{"compound": "InBN₂", "space_group": "I4̄2d", "method": "LAK", "calculated band gap [eV]": 2.54}
{"compound": "Zr3RhCu2Al3", "space_group": "P-62m", "method": "BLYP", "calculated band gap [eV]": 0.00}
{"compound": "(100)-oriented SrHfPt surface", "space_group": "P4/nmm", "system": "4.7 Å thick", "method": "DFT-HSE06", "calculated band gap [eV]": 0.00}
{"compound": "(110)-oriented SrCaHgP₂ surface", "space_group": "Cmc2₁", "system": "12.3 Å thick", "method": "sX-LDA", "calculated band gap [eV]": 1.00}
{"compound": "Sr2Pd3", "space_group": "Cmce", "method": "r2SCAN+D3(BJ)-ATM", "calculated band gap [eV]": 0.00}
{"compound": "AuBi2Sb", "space_group": "R-3m", "system": "(11-20) surface, 10.7 Å film", "method": "DFT-HSE06", "calculated band gap [eV]": 0.00}
{"compound": "(010)-oriented LaSbP₂ surface", "space_group": "Cm", "system": "15.9 Å thick", "method": "DFT-HSE06", "remark": "doubtful: the cells may differ in a second way, such as a distortion that only some of them made, so their differences needn't come from the stated change", "calculated band gap [eV]": 0.24}
{"compound": "(101̄1)-oriented SrBi₂O₆ surface", "space_group": "P6₃/mcm", "system": "6.6 Å thick", "method": "DFT-HSE06", "calculated band gap [eV]": 2.51, "experimental value": "bulk SrBi2O6 (P-31m): optical gap = 1.93 eV (diffuse reflectance)"}
{"compound": "(0001)-oriented Mg₃YCu₃ surface", "space_group": "P6₃/m", "system": "10.9 Å thick", "method": "SOGGA", "calculated band gap [eV]": 0.00}
{"compound": "Pd2NiSb6", "space_group": "P-31m", "system": "(10-10) surface, 17.2 Å film", "method": "DFT-HSE06", "calculated band gap [eV]": 0.00}
{"compound": "Mg₄Pt₅Cu", "space_group": "P4/mmm", "method": "r2SCAN+SOC", "calculated band gap [eV]": 0.00}
{"compound": "TiO2-II", "space_group": "Pbcn", "system": "(110) surface, 3.5 Å film", "method": "HISS", "calculated band gap [eV]": 5.73, "experimental value": "TiO2 (Pbcn): band gap = 3.18 eV (powder, nanostructure, valence-loss EELS and UV-VIS diffuse reflectance)"}
{"compound": "TaNb₂Mo₃", "space_group": "Amm2", "method": "optB88-vdW", "calculated band gap [eV]": 0.00}
{"compound": "RuPtNi3Al5", "space_group": "P4mm", "system": "(110) surface, 4.2 Å film", "method": "HSE12", "calculated band gap [eV]": 0.00}
{"compound": "(100)-oriented BaCoSi₂ surface", "space_group": "Pmmn", "system": "3.9 Å thick", "method": "DFT-HSE06", "calculated band gap [eV]": 0.00}
{"compound": "BaZn₂Al₂Ga₃", "space_group": "Cm", "method": "DFT-PBEsol", "calculated band gap [eV]": 0.00}
{"compound": "RbLiCl2", "space_group": "P4/nmm", "system": "(100) surface, 9.4 Å film", "method": "HSE12s", "calculated band gap [eV]": 6.25}
{"compound": "(110)-oriented HgZnSe₂ surface", "space_group": "I4̄2d", "system": "6.3 Å thick", "method": "DFT-HSE06", "calculated band gap [eV]": 2.06}
{"compound": "(112̄0)-oriented Sc₂TeSe surface", "space_group": "P6̄m2", "system": "9.7 Å thick", "method": "v2-sregTM", "calculated band gap [eV]": 0.00}
{"compound": "SrYCuSeTe₂", "space_group": "Cmcm", "method": "B3LYP", "calculated band gap [eV]": 1.84}
{"compound": "SrCaNCl", "space_group": "R3m", "system": "(11-20) surface, 11.2 Å film", "method": "HISS", "calculated band gap [eV]": 2.12}
{"compound": "(110)-oriented Sn₃AsTe₂ surface", "space_group": "I4/mmm", "system": "12.1 Å thick", "method": "DFT-HSE06", "calculated band gap [eV]": 0.00}
{"compound": "SmBiO₂Br₂", "space_group": "P4mm", "method": "DFT-HSE06", "remark": "doubtful", "calculated band gap [eV]": 2.45}
{"compound": "Au6Ag5Ge", "space_group": "Immm", "system": "(001) surface, 6.1 Å film", "method": "SG4", "calculated band gap [eV]": 0.00}